How well do first-principles methods describe C12H12Br2CdN2O2 (P-1)?

Volume. Calculations give 10.1 Å³/atom with r2SCAN+rVV10. Experiment gives 10.56 Å³/atom (296 K, diffraction).